Within HSE06, HfTi3O8 (space group C2/m) is found to have a calculated smallest valence-to-conduction band gap at the same k-point of 3.439 eV.

PtIrNbW (space group Pmm2) was studied in PBE, where its formation energy from the elements equals -0.41 eV atom⁻¹.

Within PBE, Al₄CuRu (space group P4/mmm) (remark: doubtful: it includes the strain energy of another functional's geometry) is found to have a formation energy from the elements of -0.27 eV atom⁻¹.

GaInSc₂O₆ (space group R3) (+1.5% (0001) biaxial strain, out-of-plane dimension fixed) was studied in LDA (remark: doubtful), where its hole effective mass (harmonic mean over directions) equals 2.603 mₑ.

MoNbCN (space group Pm) was studied in r²SCAN+rVV10, where its mean density of states in a window of roughly ±0.2 eV centred on EF equals 0.470 states/eV per atom.

Within PET-OMAD-S+D3(BJ) (machine-learned potential), ordered InSe₀.₇₅S₀.₂₅ (space group P3̄m1) (0% unlike-species pairs, P3̄m1 ordering) is found to have a configurational energy (P3m1 ordering taken as zero) of -0.357 meV atom⁻¹.

CdCaSi₂O₆ (space group C2/c) (constrained to the CaZnSi₂O₆ lattice) was studied in PBEsol, where its lowest q = 0 optical phonon frequency ν_opt (minus sign if imaginary) equals 54.78 cm⁻¹, its relative permittivity εr (electronic contribution, averaged over directions) equals 3.345 and its n_avg (long-wavelength limit, mean over directions) equals 1.829.

BAlN2 (space group P3m1) was studied in PBE, where its cell volume per atom equals 8.3 Å3/atom.

Zn₂Co₆BN (space group P4/mmm) was studied in MACE-MPA-0 (machine-learned potential) (remark: without LO-TO splitting), where its highest Γ-point phonon frequency equals 658 cm⁻¹.

Within PBE, HfW2N3 (space group P2/m) (on the lattice of HfNb2N3) is found to have a calculated band gap Eg of 0.00 eV.

Within PET-OMat-S+D3(BJ) (machine-learned potential), ZnSn₅O₆ (space group Pmm2) (-1% uniaxial strain parallel to [010]) is found to have a cell volume per atom of 17.2 Å3/atom.

Within GFN1-xTB (tight binding), In₄PAs₂Sb (space group Amm2) is found to have a lowest q = 0 optical phonon frequency ν_opt (minus sign if imaginary) of -40.16 cm⁻¹.

cubic rubidium lead trichloride was studied in HSE06@PBE, where its calculated smallest valence-to-conduction band gap at the same k-point equals 2.622 eV.

Within PW91, ordered SnS₀.₅Se₀.₅ (space group C2/m) is found to have a cell volume per atom of 26.8 Å3/atom.

When unstrained Se (P3221) is measured, the smallest direct gap is 1.95 eV (at an unstated temperature). Within r²SCAN+D3(BJ), trigonal selenium (+2.25% shear deformation between [11̄00] and [0001]) (remark: doubtful: it relaxed to a cell whose proportions differ from the given one's by over 8%) is found to have a calculated smallest valence-to-conduction band gap at the same k-point of 1.264 eV.

When unstrained BeTe (F-43m) is measured, the density is 5.09 g/cm³. wurtzite beryllium telluride (space group P6₃mc) (biaxial ε∥ = +0.75%, (0001) plane) was studied in PBE, where its lattice parameter a equals 4.021 Å, its unit-cell parameter c equals 6.571 Å, its D_calc equals 4.932 g/cm3, its ⟨dNN⟩ equals 2.463 Å, its distance from tellurium to the closest atom in its first coordination shell equals 2.463 Å and its maximum first-shell bond length around tellurium equals 2.463 Å.

ThMoB4 (space group Cmmm) was studied in PBEsol, where its formation energy from the elements equals -0.62 eV atom⁻¹.

Ta2NbN3 (space group P3) (-2.4% uniaxial strain along [11-20]) was studied in LAK (remark: doubtful: the average over energy may be far from the value at the Fermi level itself, and can even change the other way), where its mean density of states in a window of roughly ±0.4 eV centred on EF equals 0.098 states/eV per atom.

In experiments on LiInS2 (orthorhombic wurtzite-type (beta-NaFeO2 type), Pna21), the band gap is 3.57 eV (single crystal, 300 K, optical absorption edge). Within r2SCAN, chalcopyrite LiInS2 (space group I-42d) is found to have a calculated smallest valence-to-conduction band gap at the same k-point of 2.742 eV.

Within AM05, gallium(III) telluride (Ga₂Te₃) (space group Cc) is found to have a calculated smallest valence-to-conduction band gap at the same k-point of 0.710 eV.

NaLi2Sc3N3Cl3 (space group Cm) (+1.2% biaxial strain in the (010) plane) was studied in PET-OMat-S (machine-learned potential), where its elastic strain energy equals 1.577 meV atom⁻¹ and its mean in-plane stress (negative in compression) equals 1.371 GPa.

Within PBE, a 2D slab of lead(II) oxide (PbO) is found to have an ionization energy of 4.51 eV.

Within Tersoff (force field), ordered Ge₀.₃₇₅Si₀.₆₂₅ (space group Amm2) (biaxial ε∥ = -1%, (100) plane) (remark: without LO-TO splitting) is found to have a highest Γ-point phonon frequency of 530 cm⁻¹.

Measurements on NaH (Fm-3m) find a formation enthalpy of -56 kJ/mol (298 K, calorimetry). NaH (space group Fm-3m) was studied in PET-MAD-S 1.6 (machine-learned potential), where its formation energy from the elements equals -0.26 eV atom⁻¹.